Calculated properties

formula & space group & system & experimental value & theory & result \\
\hline
strontium metavanadate & Pnma & - & - & r²SCAN & net moment 0.00 μB per atom \\
K1 O1 Tl1 & C2/m & - & - & HSE06 & calculated least direct gap 2.51 eV; calculated band gap with spin-orbit coupling 1.86 eV \\
orthorhombic palladium monogermanide & - & - & volume 15.75 Å³/atom (diffraction) & r²SCAN & volume 16.1 Å³ per atom \\
Be1 Cu2 Ge1 S4 & I$\bar{4}$2m & Va$_{\mathrm{Cu}}^{0}$, Cu-rich & - & r²SCAN & defect formation energy 0.46 eV \\
Hf3 Li1 S6 & P$\bar{3}$1m & - & - & rev-vdW-DF2 & density 5.94 g/cm³; energy above competing phases 0 meV/atom; states at Fermi level 0.29 per eV per atom \\
tantalum triselenide & P2$_1$/m & (001) facet & - & r2SCAN+D4 & work function 5.51 eV \\
Ca1 Ge2 Na1 Ru1 & C2/m & Va$_{\mathrm{Ru}}^{0}$ & - & r²SCAN & change of the net moment by a vacancy 0.00 μB \\
Bi1 Ge3 Li1 Te5 & Cm & - & - & r²SCAN & bulk modulus 27 GPa \\
ilmenite zinc tin trioxide & - & face: (1 1 0) & - & a search for surface states (r2SCAN) & calculated part of the gap that surface states fill 0.75 eV; calculated reach of filled surface states into the gap 0.75 eV; calculated reach of empty surface states into the gap 0.00 eV \\
Mn6Co5Al & Cmmm & - & - & r²SCAN & largest atomic moment 3.21 μB; magnetisation 2.06 T; size of the spin polarisation at Fermi level 38 %; lead of parallel spins over the best other order 57 meV per magnetic atom \\
NaMgFe(SO4)3 & R3c & - & - & r2SCAN+U & volume 12.8 Å³ per atom \\
Tl3VO4 & Imm2 & - & - & r²SCAN & energy of formation -1.69 eV per atom \\